DFT results

[HISS] LaPd4Zn (Cmmm), -4.5% biaxial strain in the (100) plane, other dimensions held (remark: without LO-TO splitting): highest Γ-point phonon frequency = 300 cm⁻¹
[r2SCAN+SOC] VZn2Al (P4/mmm): near-Fermi-level density of states (DOS, window half-width ≈ 0.2 eV) = 0.297 states/eV per atom, mean Fermi speed = 4.911 10⁵ m/s
[r2SCAN+rVV10] AlCo3Ge2 (P6/mmm): magnetization M = 0.11 μ_B/atom
[PBEsol] Sr2CAs2ClBr (Cm) (remark: without LO-TO splitting): highest Γ-point phonon frequency = 1095 cm⁻¹
[HSE06] Ba2RuInO6 (Fm-3m), +1.5% (111) biaxial strain, out-of-plane dimension fixed (remark: not the ground state): magnetization M = 0.30 μ_B/atom
[HSE12+SOC] Mg2ScWO6 (C2/m): V/N = 10.9 Å³/atom
[r2SCAN+D3(BJ)] FrAgF5 (C2/m): heat of formation = -1.68 eV atom⁻¹
[HSE06] Y3RuZn2 (P4/mmm) (remark: without LO-TO splitting): highest Γ-point phonon frequency = 200 cm⁻¹
[GW (G₀W₀@HSE06)] LaNbO4 (I41/a), +3% uniaxial strain along [001]: calculated minimum direct band gap = 6.631 eV; vs experimental value: unstrained LaNbO4 (monoclinic fergusonite, C2/c): band gap 4.35 eV (powder, UV-vis diffuse reflectance)
[r2SCAN] BeZn3Te4 (P-43m), -3% isotropic strain within the (001) plane: strain energy E_s = 12.57 meV/atom, average in-plane stress (tensile positive) = -2.583 GPa
[HSE06] ordered Al0.75In0.25Se (Pm-3m): wavenumber of the lowest-lying optical phonon at the Brillouin zone centre (negative if imaginary) = 58.63 cm⁻¹
[GFN1-xTB (tight binding)] Ge3Si2C (P3m1), +2.4% (11-20) biaxial strain, out-of-plane dimension fixed: near-Fermi-level density of states (DOS, window half-width ≈ 0.2 eV) = 0.148 states/eV per atom, strain energy E_s = 13.40 meV/atom, average in-plane stress (tensile positive) = 4.231 GPa
[WC] Al3P2As (P3m1): V/N = 21.3 Å³/atom
[RPA@r2SCAN] LiPtH (P4/mmm): heat of formation = -0.34 eV atom⁻¹
[PBEsol] GaSbO4 (C2/m): conduction-band effective mass = 0.23 mₑ
[PBEsol] SnPb3C2Ge2 (Pmm2): V/N = 23.9 Å³/atom